Simulation summary

Q: What does DFT (r2SCAN) give for AlZr$_2$N (P6$_3$/mmc)?
A: The theoretical electronic band gap is 0.00 eV.

Task: estimate the AM05 result for GaBP$_2$ (P$\bar{4}$m2) (biaxial ε$_∥$ = +3%, (001) plane).
Answer: theoretical electronic band gap 0.60 eV

Task: estimate the PBEsol+D3(BJ) result for BeO (P4$_2$/mnm).
Answer: theoretical electronic band gap 7.20 eV
In the lab, BeO (wurtzite, P63mc) shows a band gap of 10.6 eV.

Task: estimate the PBE0 result for Y3LuNi4Sb4 (P-43m).
Answer: theoretical electronic band gap 1.18 eV

Task: estimate the GW (G₀W₀@PBE) result for antifluorite Na$_2$Se.
Answer: theoretical electronic band gap 3.63 eV

Task: estimate the DFT (PBE) result for zinc blende ZnTe.
Answer: theoretical electronic band gap 1.34 eV
As measured, ZnTe (F-43m) has a band gap of 2.26 eV.

Q: What does GW (G₀W₀@PBE) give for B3 BeTe (biaxial ε$_∥$ = +0.75%, (001) plane)?
A: The theoretical electronic band gap is 2.66 eV.
In experiments on unstrained BeTe (F-43m), the band gap is 2.8 eV (indirect).

Task: estimate the HSE06@PBE result for GaAlO3 (R3m) (+1.5% biaxial strain in the (0001) plane, other dimensions held).
Answer: theoretical electronic band gap 3.43 eV
As measured, GaAlO3 (alloy, R-3c) has a band gap of 6.45 eV (film, XPS energy-loss onset).

Task: estimate the HSE06@PBE result for perovskite caesium cadmium fluoride (-1% (001) biaxial strain).
Answer: theoretical electronic band gap 5.24 eV

Task: estimate the hybrid DFT (HSE06) result for beta-HgS.
Answer: theoretical electronic band gap 0.00 eV
Experiment gives HgS (F-43m) an optical gap of 0.54 eV (film, absorption edge from transmission and reflection).

Task: estimate the PBE+rVV10L result for AlCu (Pmmn) (in the unit cell of AgAl).
Answer: theoretical electronic band gap 0.00 eV
Experimentally, unstrained AlCu (body-centered orthorhombic) has a band gap of 0 eV (metallic, no gap).

Task: estimate the DFT (r2SCAN) result for antifluorite Rb$_2$Te (-3% strain applied along the [001] axis).
Answer: theoretical electronic band gap 2.28 eV
Measurements on unstrained Rb2Te (phase not stated) find a band gap of 3.3 eV.

Task: estimate the PBE0@PBE result for zinc blende CdSe (F$\bar{4}$3m).
Answer: theoretical electronic band gap 2.08 eV
In the lab, CdSe (F-43m) shows a band gap of 1.7 eV (sphalerite, 300 K, direct).

Task: estimate the GW (G₀W₀@PBE) result for zinc-blende ZnS (F-43m).
Answer: theoretical electronic band gap 3.39 eV
Experimentally, it has a band gap of 3.6 eV (sphalerite, at Γ).

Task: estimate the PW91 result for NbRu2 (I4/mmm).
Answer: theoretical electronic band gap 0.00 eV

Task: estimate the DFT (LDA) result for half-Heusler BiCuMg.
Answer: theoretical electronic band gap 0.00 eV